With r2SCAN+rVV10, we obtain for hexagonal YGaO3 [#185] a formation energy per atom of -3.0 eV/atom.
Calculations on GeS2 (germanium disulfide) [#15] with r2SCAN+rVV10 yield a formation energy per atom of -0.4 eV/atom. In the lab, GeS2 (P21/c) shows a formation enthalpy of -125 kJ/mol (at 298 K, by fluorine bomb calorimetry).
Calculations on monoclinic hafnium oxide [#14] with r2SCAN+rVV10 yield a formation energy per atom of -3.9 eV/atom. Experimentally, HfO2 (P21/c) has a formation enthalpy of -1144.7 kJ/mol, or -3.9547 eV/atom (monoclinic, 298 K).
With DFT (r2SCAN), we obtain for RbBa7Ru16O48 [P-31m] a formation energy per atom of -1.6 eV/atom.
Calculations on Pd5InSe2 [#139] with rev-vdW-DF2 yield a formation energy per atom of -0.4 eV/atom.
With r2SCAN+rVV10, we obtain for MgSb2 [Immm] a formation energy per atom of -0.1 eV/atom.
Calculations on defect chalcopyrite cadmium thiogallate with hybrid DFT (HSE06) yield a formation energy per atom of -0.8 eV/atom.
Calculations on Hg7Cd8MoSe8S8 [P1] with r2SCAN+rVV10 yield a formation energy per atom of -0.4 eV/atom.
With r2SCAN+rVV10, we obtain for Zn3BeS4 [#215] a formation energy per atom of -1.0 eV/atom.
Calculations on BaGaN [#63] with hybrid DFT (HSE06) yield a formation energy per atom of -0.5 eV/atom.
With DFT (r2SCAN), we obtain for Tl2SnSe4 [#14] a formation energy per atom of -0.4 eV/atom.
Calculations on Y6SbS4 [#63] with r2SCAN+rVV10 yield a formation energy per atom of -1.9 eV/atom.
With r2SCAN+rVV10, we obtain for La6Sn3O2 [#139] a formation energy per atom of -1.7 eV/atom.
With r2SCAN+U, we obtain for Ca2W3O8 [#8] a formation energy per atom of -2.4 eV/atom.
Calculations on Zr4Pd2O [Fd-3m] with r2SCAN+rVV10 yield a formation energy per atom of -1.3 eV/atom.
Calculations on Mg2Ti5C3 [#166] with DFT (r2SCAN) yield a formation energy per atom of -0.6 eV/atom.
Calculations on HgAl2Se2 [#166] with vdW-DF3-opt2 yield a formation energy per atom of -0.6 eV/atom.
With HSEsol, we obtain for Sr2Zn3O5 [#71] a formation energy per atom of -2.0 eV/atom.
Calculations on CuZnSb [#216] with DFT (r2SCAN) yield a formation energy per atom of 0.0 eV/atom.
With hybrid DFT (HSE06), we obtain for Pr7MoNi8Bi8 [#216] a formation energy per atom of -0.6 eV/atom.
With DFT (r2SCAN), we obtain for HgBiAs [#156] a formation energy per atom of 0.1 eV/atom.
Calculations on Sr19Ga9N9 [#12] with r2SCAN+rVV10 yield a formation energy per atom of -0.6 eV/atom.
Calculations on Zn8MoP8Se7S16 [#8] with r2SCAN+D4 yield a formation energy per atom of -0.4 eV/atom.
With r2SCAN+rVV10, we obtain for Bi2SnTe4 [#166] a formation energy per atom of -0.3 eV/atom. When Bi2SnTe4 (R-3m) is measured, the formation enthalpy is -170.5 kJ/mol (298 K, EMF).